Computed values

HSE06+D3 predicts that Cd₅(SH)S₄Cl (Pmn2₁, #31) has a calculated smallest direct band-gap energy Eg,dir of 2.29 eV, a calculated band gap with SOC of 2.28 eV and a formation energy ΔEcp relative to the most competing phases of 12 meV atom⁻¹.
DFT-HSE06 gives Na₂Nb₂Si₃O₁₂ (C2/c, #15) a calculated smallest direct band-gap energy Eg,dir of 4.91 eV.
DFT-HSE06 predicts that Cs8Pb7SnO12 (Pm) has a calculated smallest direct band-gap energy Eg,dir of 3.17 eV, a calculated band gap with SOC of 3.07 eV, a mass per unit volume of 5.68 g/cc and a formation energy ΔEcp relative to the most competing phases of 13 meV atom⁻¹.
DFT-HSE06 gives ZnInAl₂AsSe₄ (P1, #1) a calculated smallest direct band-gap energy Eg,dir of 2.60 eV and a calculated band gap with SOC of 2.51 eV.
DFT-HSE06 gives SbSF (Pna2₁, #33) a calculated smallest direct band-gap energy Eg,dir of 2.32 eV and a calculated band gap with SOC of 2.27 eV.
DFT-HSE06 predicts that WTeSe (R3m, #160) has a calculated smallest direct band-gap energy Eg,dir of 1.79 eV and a calculated band gap with SOC of 1.12 eV.
DFT-HSE06 predicts that Rb2Zn2SbAs (Pmmn) has a calculated smallest direct band-gap energy Eg,dir of 0.97 eV and a calculated band gap with SOC of 0.87 eV.
r²SCAN+U predicts that orthorhombic cesium orthomolybdate has a calculated smallest direct band-gap energy Eg,dir of 5.11 eV.
DFT-HSE06 predicts that CaLaAl3S7 (P21) has a calculated smallest direct band-gap energy Eg,dir of 3.80 eV, a mass per unit volume of 2.83 g/cc and a formation energy ΔEcp relative to the most competing phases of 8 meV atom⁻¹.
r²SCAN+U gives Ni₁₈Co₅O₂₄ (P-3m1, #164) a calculated smallest direct band-gap energy Eg,dir of 2.49 eV.
DFT-r2SCAN gives ScAlO3 (Pnma) a calculated smallest direct band-gap energy Eg,dir of 5.02 eV.
DFT-HSE06 predicts that W₂TeSe₃ (R3m, #160) has a calculated smallest direct band-gap energy Eg,dir of 1.73 eV.
HSE06+D3 gives NaMoSe2 (P-1) (no spin) a calculated smallest direct band-gap energy Eg,dir of 1.32 eV and a mass per unit volume of 6.24 g/cc.
DFT-HSE06 predicts that Cd₃SnSF₆ (Pc, #7) has a calculated smallest direct band-gap energy Eg,dir of 2.55 eV.
DFT-HSE06 predicts that dilithium tungstate(II) has a calculated smallest direct band-gap energy Eg,dir of 5.69 eV and a calculated band gap with SOC of 5.52 eV. Experimentally, Li2WO4 (R-3) has an optical gap of 3.5 eV (indirect-transition Tauc fit, Kubelka-Munk Tauc plot).
r²SCAN+rVV10 gives Ta₂O₅ (ditantalum pentoxide) (C2/m, #12) a calculated smallest direct band-gap energy Eg,dir of 3.17 eV. In experiments on Ta2O5 (Amm2), the band gap is 4.0 eV (powder, diffuse reflectance).
DFT-HSE06 gives Cu2SiSe2S (Cc) a calculated smallest direct band-gap energy Eg,dir of 1.67 eV and a calculated band gap with SOC of 1.64 eV.
DFT-HSE06 gives CaMgSeS (R3m, #160) a calculated smallest direct band-gap energy Eg,dir of 4.07 eV and a calculated band gap with SOC of 3.35 eV.
DFT-HSE06 predicts that La₂ThO₅ (R-3m, #166) has a calculated smallest direct band-gap energy Eg,dir of 5.69 eV.
DFT-HSE06 gives Cu3PS4 (Pmn21) a calculated smallest direct band-gap energy Eg,dir of 2.36 eV.
DFT-HSE06 gives Ba₂SiS₃F₂ (Pnma, #62) a calculated smallest direct band-gap energy Eg,dir of 4.58 eV.
DFT-HSE06 gives KAgMgTe₂ (I-4m2, #119) a calculated smallest direct band-gap energy Eg,dir of 2.36 eV and a calculated band gap with SOC of 2.04 eV.
DFT-HSE06 gives RaMg₂As₂ (P-3m1, #164) a calculated smallest direct band-gap energy Eg,dir of 1.79 eV and a calculated band gap with SOC of 1.59 eV.
DFT-HSE06 gives In₅Al₇O₁₈ (Cm, #8) a calculated smallest direct band-gap energy Eg,dir of 4.60 eV, a mass per unit volume of 5.13 g/cc and a formation energy ΔEcp relative to the most competing phases of 48 meV atom⁻¹.
DFT-HSE06 predicts that Bi₃SbS₆ (Pm, #6) has a calculated smallest direct band-gap energy Eg,dir of 1.61 eV.
DFT-HSE06 gives ZnAl₂Te₄ (zinc aluminum telluride) (I-4, #82) a calculated smallest direct band-gap energy Eg,dir of 2.53 eV, a calculated band gap with SOC of 2.24 eV, a mass per unit volume of 4.80 g/cc and a formation energy ΔEcp relative to the most competing phases of -10 meV atom⁻¹. Experimentally, it has a density of 4.95 g/cm³ (defect chalcopyrite (uncertain)).
DFT-HSE06 gives K2HgTiTe4 (I-42m) a calculated smallest direct band-gap energy Eg,dir of 2.12 eV.
DFT-HSE06 predicts that La₃Al₅O₁₂ (Ia-3d, #230) has a calculated smallest direct band-gap energy Eg,dir of 5.24 eV, a calculated band gap with SOC of 5.23 eV, a mass per unit volume of 5.21 g/cc and a formation energy ΔEcp relative to the most competing phases of 55 meV atom⁻¹.
DFT-HSE06 gives ilmenite-type magnesium metagermanate a calculated smallest direct band-gap energy Eg,dir of 6.08 eV. When MgGeO3 (Pbca) is measured, the optical gap is 5.68 eV (polycrystal, 295 K, diffuse reflectance).
DFT-HSE06 predicts that Rb3B3O7 (P-1) has a calculated smallest direct band-gap energy Eg,dir of 4.57 eV and a mass per unit volume of 3.02 g/cc.
DFT-HSE06 gives Ba₃Hf₅O₁₃ (I-4m2, #119) a calculated smallest direct band-gap energy Eg,dir of 5.34 eV.
DFT-HSE06 predicts that KBaScPoO₆ (R-3m, #166) has a calculated smallest direct band-gap energy Eg,dir of 3.14 eV.